Calculated properties

formula; space group; case; method; result; lab value
MgZnSe2; P3m1; -; PET-OMat-S+D3(BJ) (machine-learned potential); "C44 15.85 GPa; ν (Hill average) 0.344; speed of sound (longitudinal, polycrystalline) 4.372 km/s; isotropic aggregate VS 2.132 km/s; θD^el 246.3 K"; -
Li2SbNbO6; R-3; -; MACE-MPA-0 (machine-learned potential); "C44 102.4 GPa; ν (Hill average) 0.218; speed of sound (longitudinal, polycrystalline) 7.201 km/s; isotropic aggregate VS 4.323 km/s; θD^el 640.2 K"; -
Li2PbNAs; P4/mmm; -; PET-OMAD-S (machine-learned potential); C44 18.01 GPa; -
TiNb4C2N3; R-3m; -; PET-MAD-S 1.6 (machine-learned potential); C44 157.9 GPa; -
Na2HCl; P4/mbm; -; DFT (PBE); C44 -3.17 GPa; -
wurtzite GaAs; P63mc; -; GFN1-xTB (tight binding); "C44 20.32 GPa; ν (Hill average) 0.279; empirically predicted hardness HV 4.146 GPa; speed of sound (longitudinal, polycrystalline) 4.240 km/s; isotropic aggregate VS 2.346 km/s; θD^el 269.5 K"; "GaAs (F-43m): Poisson's ratio = 0.24, Knoop hardness = 7.35 GPa (Knoop microindentation), longitudinal speed of sound = 5.24 km/s, transverse speed of sound = 3.35 km/s (300 K); GaAs (cubic, F-43m): Debye temperature = 344 K"
B12PbGe; P4/mmm; -; PET-MAD-S 1.6 (machine-learned potential); "C44 16.57 GPa; ν (Hill average) 0.341"; -
ordered Cd0.25Zn0.75S; P-43m; -; rev-vdW-DF2; C44 28.08 GPa; -
ZrCoAs; F-43m; -; DFT-LDA; "C44 88.08 GPa; ν (Hill average) 0.275; speed of sound (longitudinal, polycrystalline) 6.180 km/s; isotropic aggregate VS 3.441 km/s; θD^el 456.7 K"; -
YLuO3; R32; -; MACE-MPA-0+D3(BJ) (machine-learned potential); "C44 72.90 GPa; ν (Hill average) 0.298; speed of sound (longitudinal, polycrystalline) 5.716 km/s; isotropic aggregate VS 3.065 km/s; θD^el 422.9 K"; -
ScMg3; Pm-3m; -; DFT (PBEsol); "C44 44.96 GPa; ν (Hill average) 0.334"; -
IrPtAgAl; P4mm; -; SevenNet-l3i5 (machine-learned potential); "C44 37.28 GPa; ν (Hill average) 0.379; speed of sound (longitudinal, polycrystalline) 3.989 km/s; isotropic aggregate VS 1.759 km/s; θD^el 237.1 K"; -
PbCd2Se3; P-3m1; -; DFT (PBE); "C44 27.27 GPa; ν (Hill average) 0.307; speed of sound (longitudinal, polycrystalline) 3.498 km/s; isotropic aggregate VS 1.847 km/s; θD^el 208.4 K"; -
KNa2AsO4; I-42m; same cell size and shape as KAg2AsO4; SevenNet-l3i5 (machine-learned potential); "C44 21.23 GPa; ν (Hill average) 0.257; speed of sound (longitudinal, polycrystalline) 4.581 km/s; isotropic aggregate VS 2.620 km/s; θD^el 342.3 K"; -
CdMgSSe; P3m1; -; PET-OMat-S (machine-learned potential); "C44 15.05 GPa; ν (Hill average) 0.343; speed of sound (longitudinal, polycrystalline) 4.245 km/s; isotropic aggregate VS 2.075 km/s; θD^el 233.1 K"; -
FeCoMn; P3m1; -; PET-OMat-S (machine-learned potential); "C44 108.4 GPa; ν (Hill average) 0.234; speed of sound (longitudinal, polycrystalline) 6.223 km/s; isotropic aggregate VS 3.667 km/s; θD^el 555.9 K"; -
AuLiGa; F-43m; on the lattice of AuZnGa; DFT (PBEsol); "C44 4.44 GPa; ν (Hill average) 0.464; speed of sound (longitudinal, polycrystalline) 2.875 km/s; isotropic aggregate VS 0.742 km/s; θD^el 95.85 K"; -
L21 TiCo2Mn; -; -; DFT (PBE); "C44 105.9 GPa; maximum spin magnetic moment on a single atom 3.121 μ_B; ν (Hill average) 0.297; speed of sound (longitudinal, polycrystalline) 6.139 km/s; isotropic aggregate VS 3.297 km/s; θD^el 473.0 K"; -
rock-salt HfN; Fm-3m; -; DFT-LDA; "C44 126.3 GPa; ν (Hill average) 0.258; speed of sound (longitudinal, polycrystalline) 6.136 km/s; isotropic aggregate VS 3.505 km/s; θD^el 519.5 K"; C44 = 150 GPa (rock salt), Poisson's ratio = 0.25 (cubic), Debye temperature = 291 K (NaCl type, 298 K, diffraction, X-ray Debye-Waller factors)
Sc4Te2Se; R-3m; -; PET-MAD-S 1.6 (machine-learned potential); C44 37.83 GPa; -
Fe2Co5Cu3; P3m1; -; EAM (force field); "C44 46.16 GPa; ν (Hill average) 0.346; speed of sound (longitudinal, polycrystalline) 5.074 km/s; isotropic aggregate VS 2.460 km/s; θD^el 365.5 K"; -
Hg3S2Se; P3m1; at 3 GPa; DFT (PBEsol); "C44 10.25 GPa; ν (Hill average) 0.420; speed of sound (longitudinal, polycrystalline) 3.281 km/s; isotropic aggregate VS 1.221 km/s; θD^el 140.4 K"; -
CaAgGe; P-62m; -; PET-OMAD-S (machine-learned potential); "C44 36.70 GPa; ν (Hill average) 0.309; speed of sound (longitudinal, polycrystalline) 4.114 km/s; isotropic aggregate VS 2.162 km/s; θD^el 262.2 K"; -
Au2PtSnO4; P-3m1; -; MACE-MPA-0 (machine-learned potential); "C44 13.98 GPa; ν (Hill average) 0.426; speed of sound (longitudinal, polycrystalline) 3.462 km/s; isotropic aggregate VS 1.246 km/s; θD^el 169.8 K"; -